Calculated properties

Pb$_3$Nb$_2$SnO$_9$ (space group Pm, no. 6); rSCAN; computed bandgap 2.22 eV
Ga$_5$P$_2$As$_3$ (space group Cm, no. 8), [100] axis strained uniaxially by +3%; GGA-PBEsol; computed bandgap 0.67 eV [observed: unstrained GaAs0.6P0.4 (alloy, F-43m): band gap = 1.91 eV (300 K)]